According to PBEsol+SOC, the (110) surface plane of Au3TiZn2 (space group P4/mmm) (film thickness 4.3 Å) (remark: doubtful: it includes the strain energy of another functional's geometry) has a surface energy per unit area of 1.24 J m⁻².
At the PBEsol level, a Sn-on-Bi substitution (Sn_Bi) (8-fold site) in Ba2Bi2Zn (space group Cmc21) (1 of 12 replaced) shows a ΔE_sub of 0.84 eV.
At the HSE06 level, a free-standing 2D crystal of Se3TeZr2 shows an EA of 4.88 eV.
According to r2SCAN, an Al-on-Ga substitution (Al_Ga) in Ga2O7Ti2 (space group P21/c) (1 of 8 replaced) (remark: doubtful: the cell isn't fully relaxed) has a ΔE_sub of -2.95 eV.
At the r2SCAN level, Al2O7Rb2Sb2 (space group P-3m1) shows a unit-cell edge length a of 5.687 Å, a cell parameter along the c axis of 8.393 Å, a crystallographic density Dx of 4.100 g/cm^3, an average distance from each atom to its closest neighbor of 1.981 Å and a minimum atomic pair distance r_min of 1.712 Å.
According to HSE12s+SOC, BBaCuSe3 (space group C2/m) has a calculated smallest valence-to-conduction band gap at the same k-point of 1.577 eV and a directionally averaged hole effective mass (harmonic mean) of 0.563 mₑ.
According to r2SCAN, In2TaTi5 (space group I4/mmm) has a formation energy of -0.16 eV/atom.
According to revTPSS, AgGaO2 (space group I-42d) has a DOS near EF (about ±0.4 eV) of 0.390 states/eV per atom.
At the HLE17 level, a neutral Se vacancy (next to 2 Cu and 2 Pd) in PdCu2Se4 (space group Imma) (28-atom cell) shows a DOS near EF (about ±0.4 eV) of 0.652 states/eV per atom.
At the MACE-MPA-0 (machine-learned potential) level, TiNbAl4 (space group Pm) shows an enthalpy of mixing ΔH_mix from the Cmmm end members TiAl2 and NbAl2 of -11.76 meV/atom.
According to PBEsol, a neutral Se vacancy (V_Se) (site 1 of 3) in CuLa6Se5 (space group C2/m) (36-atom simulation cell, with respect to the elemental phases) has a ΔEf of 4.71 eV.
According to r2SCAN, NbPd4 (space group I4/m) has a formation energy of -0.37 eV/atom.
At the LDA level, the (110) surface plane of Ga4Mn5V (space group P4/mmm) (film thickness 8.0 Å) (remark: doubtful) shows a DOS near EF (about ±0.2 eV) of 0.850 states/eV per atom, a spin polarisation near the Fermi level of -25.88 % and a maximum site-projected spin moment of 2.978 Bohr magnetons.
At the HISS level, a free-standing 2D crystal of Cl7Nb3Te (space group P-3m1) (2 ML) shows an EA of 4.03 eV.
At the PBEsol level, WSi2C3 (space group Imm2) shows an atomic volume of 11.2 Å^3/atom.
At the r2SCAN level, the (010) surface of Ga3N2P (space group Cmc21) (8.8 Å film) shows an EA of 3.71 eV.
At the r2SCAN level, a neutral Sc-on-Sn antisite (Sc_Sn) in MgSc2Sn (space group P4/mmm) (32-site supercell) shows a mean outward relaxation of the nearest neighbours around the defect of -0.004 Å and a maximum change in position of a host atom of 0.056 Å.
At the r2SCAN level, AsNi4P3Yb2 (space group Amm2) shows a formation energy of -0.97 eV/atom.
Experimentally, Ba2ZnWO6 (Fm-3m) has a = 8.118 Å (diffraction). According to r2SCAN, double perovskite barium zinc tungstate has a unit-cell edge length a of 8.138 Å.
At the TM level, RhTaZn2 (space group Cmm2) shows a calculated electronic band gap of 0.00 eV.
According to SevenNet-0+D3(BJ) (machine-learned potential), BaBi2O6 (space group P-31m) has a formation energy of -1.48 eV/atom.
At the HSE06 level, a neutral Si-on-Cu antisite (Si_Cu) in Cu2NbSi4Zr (space group P4mm) (32-site supercell) shows a DOS near EF (about ±0.4 eV) of 0.206 states/eV per atom.
At the r2SCAN+SOC level, Al3Cu2 (space group P-3m1) shows a DOS near EF (about ±0.4 eV) of 0.229 states/eV per atom.
According to r2SCAN, the (10-10) surface plane of Cu3Ni6SbSn2 (space group P-3m1) (film thickness 7.2 Å) has a work function Φ of 4.65 eV.
According to EV93, the (001) surface of NiCuAl (space group Cmcm) (9.5 Å film) has a DOS near EF (about ±0.2 eV) of 0.443 states/eV per atom.
At the TASK level, CdSn3Te4 (space group P4/mmm) shows a DOS near EF (about ±0.2 eV) of 0.087 states/eV per atom.
At the HSE06 level, a C-on-O substitution (C_O) (site 3 of 4) in orthorhombic CaGe2O5 (1 of 20 replaced) shows a unit-cell edge length a of 7.412 Å, a unit cell dimension b of 8.342 Å, a cell parameter along the c axis of 5.741 Å, an average nearest-neighbor distance at the 3-coordinate dopant site of 1.947 Å and a volume change per atom of 2.177 %.
According to rev-vdW-DF2, Hg3Se5Zn2 (space group Cm) has a calculated energy of the lowest unoccupied state relative to the highest occupied state of 0.000 eV.
According to r2SCAN+D3(BJ)-ATM, the (010) surface of AgGaS2 (space group Pna21) (11.9 Å film) has an ionisation energy of 6.17 eV.
At the AM05 level, a Sb-on-Nb substitution (Sb_Nb) in lithium niobite (LiNbO2) (space group P63/mmc) (1 of 8 replaced) (remark: doubtful: it includes the strain energy of another functional's geometry) shows a ΔE_sub of 6.41 eV.
According to PBEsol, FePdSi2Y (space group I-4m2) has a C33 of 263.7 GPa, a C44 of 99.80 GPa, an isotropic Poisson ratio (VRH) of 0.256, an aggregate compressional wave velocity VP of 6.444 km/s, a speed of sound (shear waves, polycrystal) of 3.692 km/s and an elastic-constant Debye temperature TD of 490.4 K.
At the r2SCAN+SOC level, the (100) surface plane of AsCuGeZr (space group P4/nmm) (film thickness 7.4 Å) shows a work function Φ of 4.61 eV.